Zr4NbPd3, (110) film, about 7 Å thick
functional: DFT-r2SCAN
electron work function: 4.01 eV

In6AsSb5 (No. 38), (010) face, 8.9 Å slab
functional: DFT-HSE06
electron work function: 4.42 eV

α-boron (No. 166), (10-11) face, 12.0 Å slab
functional: SOGGA
electron work function: 4.67 eV
lab value: B (phase not stated): work function = 4.45 eV (relatively uncertain value, thermionic emission)

RuRhPtAl3 (No. 38), (010) face, 4.2 Å slab
functional: r2SCAN+SOC
electron work function: 4.87 eV

LaIrSbO (No. 129), (100) face, 8.4 Å slab
functional: r2SCAN+D3(BJ)-ATM
electron work function: 3.53 eV

MgWRh2 (P4/mmm), (110) surface, 8.1 Å film
functional: DFT-r2SCAN
electron work function: 4.59 eV

RhCo4 (No. 166), (0001) face, 10.1 Å slab
functional: DFT-r2SCAN
electron work function: 4.90 eV

MnAlGe (manganese aluminum germanide) (No. 62), (100) face, 12.4 Å slab
functional: r2SCAN+rVV10
electron work function: 4.39 eV

ScAgZn2 (No. 216), (110) face, 6.8 Å slab
functional: r2SCAN+SOC
electron work function: 4.04 eV

Pd6Ge2Sb (No. 189), (10-10) face, 6.2 Å slab
functional: DFT-r2SCAN
electron work function: 4.51 eV

TiTa2Ru4Al (No. 123), (110) face, 6.6 Å slab
functional: DFT-r2SCAN
electron work function: 4.73 eV

BaIrPdIn2 (P4/nmm), (100) surface, 9.3 Å film
functional: r2SCAN+SOC
electron work function: 3.59 eV

Co2MoSi3 (No. 160), (11-20) face, 5.7 Å slab
functional: DFT-PBEsol
remark: doubtful
electron work function: 4.61 eV

WMoGe4 (No. 123), (110) face, 9.3 Å slab
functional: DFT-PBEsol
electron work function: 4.46 eV

Mg6RhBi2 (No. 189), (10-10) face, 7.0 Å slab
functional: DFT-r2SCAN
remark: doubtful
electron work function: 3.76 eV

KNa2P, (110) slab, ca. 8 Å thick, in the ordered crystal's own setting, outermost Na sites occupied by In
functional: HSE12
remark: doubtful
electron work function: 2.37 eV

TaPt (No. 129), (110) face, 7.1 Å slab
functional: HSE12s
electron work function: 4.71 eV

BaPdSbO6 (No. 149), (11-20) face, 5.3 Å slab
functional: mBEEF
electron work function: 7.14 eV

Y2NiZn (No. 123), (110) face, 9.7 Å slab
functional: DFT-r2SCAN
electron work function: 3.26 eV

W3GeSi5 (No. 107), (110) face, 4.6 Å slab
functional: N12
electron work function: 4.20 eV

V9Ir (No. 12), (100) face, 12.0 Å slab
functional: r2SCAN+SOC
electron work function: 3.83 eV

L12 TiPt3 (No. 221), (311) face, 5.9 Å slab
functional: DFT-r2SCAN
electron work function: 4.84 eV
lab value: TiPt3 (Pm-3m): work function = 5.02 eV (single crystal, (111) face, ultraviolet photoelectron spectroscopy)

Hf3Sb (I-4), (100) surface, 11.1 Å film
functional: DFT-HSE06
electron work function: 3.54 eV

CsNa2Bi (No. 164), (10-10) face, 9.7 Å slab
functional: DFT-PBEsol
electron work function: 1.93 eV